Ta2NbMo5 in I4/mmm, Sc substituting for Nb, 1 in 4 by r²SCAN -> lattice constant a 4.531 Å, lattice constant c 12.80 Å, mean distance from the doped site to its 8 nearest neighbours 2.789 Å, change in volume per atom 0.248 %
MgCd2Zn2O5 in Cm, Ga substituting for Zn (site 2 of 2), 1 in 6 by r²SCAN -> lattice constant a 11.11 Å, lattice constant b 3.330 Å, lattice constant c 8.327 Å, mean distance from the doped site to its 4 nearest neighbours 1.875 Å, change in volume per atom 0.308 %
D022 NbPd3 in I4/mmm, cadmium incorporated on the palladium sublattice (site 1 of 2), 1 in every 27 substituted by r²SCAN -> lattice constant a 3.920 Å, lattice constant c 8.012 Å, mean distance from the doped site to its 12 nearest neighbours 2.832 Å, change in volume per atom 0.809 %
Sn3 Te1 in P4/mmm by r²SCAN -> lattice constant a 4.386 Å, lattice constant c 6.246 Å, density 6.684 g/cm³, mean distance to the nearest neighbour 3.102 Å, shortest distance between two atoms 3.102 Å
Ga2 Mg6 Sr1 in P4/mmm, indium incorporated on the magnesium sublattice (site 1 of 3), 1 in every 24 substituted by r²SCAN -> lattice constant a 4.539 Å, lattice constant c 10.23 Å, mean distance from the doped site to its 12 nearest neighbours 3.184 Å, change in volume per atom -0.306 %
Ga1 In1 N6 Sc4 in Pm by r²SCAN -> lattice constant a 5.514 Å, lattice constant b 3.167 Å, lattice constant c 7.758 Å
Ba5 Mg2 Sr5 in C2/m by r²SCAN -> lattice constant a 18.54 Å, lattice constant b 6.282 Å, lattice constant c 12.60 Å
Au1 Ni1 Ti2 in P4mm by r²SCAN -> lattice constant a 3.167 Å, lattice constant c 6.021 Å
Al2 N6 Ti5 V3 in P3m1 by r²SCAN -> lattice constant a 2.958 Å
N3 Sc4 Zn1 in P63/mmc by r²SCAN -> lattice constant a 3.190 Å, lattice constant c 24.66 Å
Cl1 Na1 O2 in C2/c by HSE06 -> lattice constant a 6.562 Å, lattice constant b 6.571 Å, lattice constant c 6.470 Å, density 2.411 g/cm³, mean distance to the nearest neighbour 1.775 Å, β of the conventional cell 116.7 °; vs measured: b = 6.442 Å (diffraction, on the paper's own axes), density 2.468 g/cm³
C1 Co2 Mn1 Sn1 in P4/mmm, palladium incorporated on the cobalt sublattice, 1 in every 12 substituted by PBEsol (remark: doubtful) -> lattice constant a 3.834 Å, lattice constant c 3.818 Å, mean distance from the doped site to its 2 nearest neighbours 2.023 Å, change in volume per atom 1.985 %
S8 Zr5 in C2/m by r²SCAN -> lattice constant a 12.27 Å, lattice constant b 7.294 Å, lattice constant c 8.732 Å
AuCuIn, (001) film, about 14 Å thick (on the ordered crystal's own axes) by PBEsol -> lattice constant a 3.925 Å, mean distance to the nearest neighbour 2.682 Å, height between the outermost atoms 11.15 Å
O7 Pb1 Ti3 in P21/m by r²SCAN -> lattice constant a 6.611 Å, lattice constant b 3.814 Å, lattice constant c 10.77 Å, density 5.718 g/cm³, mean distance to the nearest neighbour 1.913 Å, β of the conventional cell 98.19 °; vs measured: density 5790 kg/m³, or 5.79 g/cm³ (monoclinic)
Rh5 Ta4, (100)-oriented film, ≈8-Å-thick layer, film plane {110} in the underlying cubic frame by PBEsol -> lattice constant a 3.903 Å, lattice constant b 8.390 Å, mean distance to the nearest neighbour 2.566 Å, height between the outermost atoms 7.188 Å
MoCr4Pt in F-43m by r²SCAN -> lattice constant a 6.716 Å
Ga5 In2 P3 Sb4 in Cm, oxygen incorporated on the phosphorus sublattice (next to 4 In), 1 in every 9 substituted by r²SCAN -> lattice constant a 7.288 Å, lattice constant b 4.209 Å, lattice constant c 24.04 Å, mean distance from the doped site to its 4 nearest neighbours 2.322 Å, change in volume per atom -1.726 %
Cs1 Li3 S12 Ta4 in Im-3 by HSE06 -> lattice constant a 9.235 Å, density 5.322 g/cm³, mean distance to the nearest neighbour 2.489 Å, mean distance from Ta to its 6 nearest neighbours 2.435 Å
Mn1 Se4 Yb2 in I41/amd by PBEsol -> lattice constant a 7.958 Å, lattice constant c 11.26 Å
Al5 As2 P2 Sb1 in R3m by HSE06 -> lattice constant a 4.023 Å, lattice constant c 49.43 Å, density 3.368 g/cm³, mean distance to the nearest neighbour 2.430 Å, shortest distance between two atoms 2.369 Å
Pb3SSeTe in P21/m, As substituting for Se, 1 in 4 by r²SCAN -> lattice constant a 8.669 Å, lattice constant b 4.374 Å, lattice constant c 10.93 Å, mean distance from the doped site to its 4 nearest neighbours 2.876 Å, change in volume per atom -1.333 %
N1 P1 Ti3 in Cmcm by r²SCAN -> lattice constant a 3.196 Å, lattice constant b 10.11 Å, lattice constant c 7.788 Å, density 4.978 g/cm³, mean distance to the nearest neighbour 2.161 Å, shortest distance between two atoms 2.037 Å
Hf1 S2 Se2 Ti1 in P2/m, antimony incorporated on the titanium sublattice, 1 in every 4 substituted by r²SCAN+D3(BJ) -> lattice constant a 5.956 Å, lattice constant b 3.634 Å, lattice constant c 6.271 Å, mean distance from the doped site to its 6 nearest neighbours 2.639 Å, change in volume per atom 2.485 %